First-principles data

[r2SCAN+rVV10] TaRu (P4/mmm): average DOS within approximately ±0.2 eV of the Fermi level = 0.915 states/eV per atom, ⟨vF⟩ = 5.148 10⁵ m/s
[rev-vdW-DF2] Ge4SSe3 (Pm), -0.5% equibiaxial strain in (001) (remark: doubtful): harmonic average of the effective mass of holes over crystal directions = 0.467 mₑ
[r²SCAN] Zr3Mo2Si3 (P6_3/mcm), in the unit cell of Zr3Ti2Si3: average nearest-neighbor distance ⟨dNN⟩ = 2.702 Å, average nearest-neighbor distance at the 8-coordinate Mo site = 2.717 Å
[PBE] AlWMo (Imm2), at 8 GPa: length of lattice vector a = 2.671 Å, unit cell dimension b = 4.228 Å, length of lattice vector c = 8.074 Å, crystallographic density Dx = 11.17 g/cc, average nearest-neighbor distance ⟨dNN⟩ = 2.650 Å, minimum distance from Mo to its nearest neighbors = 2.639 Å
[rigid-ion Morse (force field)] Al4SnO8 (C2/m) (remark: without LO-TO splitting): highest-frequency Γ mode without LO–TO splitting = 909 cm^-1
[PBEsol+SOC] LaH2 (Fm-3m), in the unit cell of LuH2: computed band gap = 0.00 eV
[PBEsol] MgGd2Ge2 (P4/mbm): length of lattice vector a = 7.254 Å, length of lattice vector c = 4.224 Å, crystallographic density Dx = 7.234 g/cc, average nearest-neighbor distance ⟨dNN⟩ = 2.760 Å, minimum distance from Gd to its nearest neighbors = 2.946 Å, first-shell Gd bond distance (max.) = 3.778 Å; vs measured: a = 7.291, c = 4.283 Å (diffraction)
[PBE] GaSe, sheet: CBM depth below vacuum = 3.98 eV
[PBEsol] K3As (Fm-3m): frequency of the lowest Γ-point optical mode (negative values denote imaginary frequencies) = 65.86 cm^-1
[WC] rock-salt ZrN: average DOS within approximately ±0.2 eV of the Fermi level = 0.337 states/eV per atom, ⟨vF⟩ = 10.12 10⁵ m/s
[PBEsol] costibite CoSbS (Pmn2_1), -2% equibiaxial strain in (100): strain-induced change in total energy = 11.51 meV atom⁻¹, mean in-plane stress σ∥ (positive = tensile) = -5.716 GPa
[PBEsol] BaSrZrTiO6 (F-43m): volume per atom = 13.3 Å^3/atom
[LDA] MgPb4Se3Te2 (Cm), [100]–[010] shear strain: +0.75%: harmonic average of the effective mass of holes over crystal directions = 0.197 mₑ
[PBEsol] Al3NP2 (P3m1): ΔHf = -0.59 eV/atom
[GFN1-xTB (tight binding)] zinc-blende SnGe, -0.5% uniaxial strain parallel to [111]: strain-induced change in total energy = 0.138 meV atom⁻¹, uniaxial stress σ (positive in tension) = -0.333 GPa
[PBE] Nb2CO (P-6m2), [11-20]–[1-100] shear strain: +1.5%: average DOS within approximately ±0.2 eV of the Fermi level = 0.120 states/eV per atom, strain-induced change in total energy = 1.078 meV atom⁻¹, tangential stress = 2.114 GPa
[PBE] TiWC (P3m1), 5 GPa: average DOS within approximately ±0.2 eV of the Fermi level = 0.321 states/eV per atom, ⟨vF⟩ = 2.201 10⁵ m/s
[PBEsol+D3] In3Al3P2As4 (Cm), biaxially strained by +1.6% in the (010) plane, cell otherwise fixed: harmonic average of the effective mass of holes over crystal directions = 0.149 mₑ
[PBE+U] BiFe3F12 (Im-3m): length of lattice vector a = 8.169 Å
[MS2] Zintl phase NaIn: average DOS within approximately ±0.2 eV of the Fermi level = 0.245 states/eV per atom, ⟨vF⟩ = 7.454 10⁵ m/s
[PBE] GaAlO3 (Cm), +1% uniaxial strain parallel to [010]: electron band mass = 0.31 mₑ
[PBE] Cd2ZnS2Se (P3m1), +1.2% uniaxial strain parallel to [11-20] (remark: without LO-TO splitting): highest-frequency Γ mode without LO–TO splitting = 302 cm^-1
[r²SCAN] Pb5C3Ge2 (P3m1): length of lattice vector a = 3.771 Å, length of lattice vector c = 19.44 Å, crystallographic density Dx = 8.443 g/cc, average nearest-neighbor distance ⟨dNN⟩ = 2.445 Å, minimum distance from Pb to its nearest neighbors = 2.281 Å, first-shell Pb bond distance (max.) = 3.771 Å
[MACE-MPA-0 (machine-learned potential)] Ca3BaO (Pm-3m): isotropic shear modulus μ (Hill approximation) = 7.83 GPa, VRH Young's modulus = 21.37 GPa, stiffness matrix element C11 = 26.59 GPa, stiffness matrix element C12 = 26.27 GPa, stiffness matrix element C44 = 25.31 GPa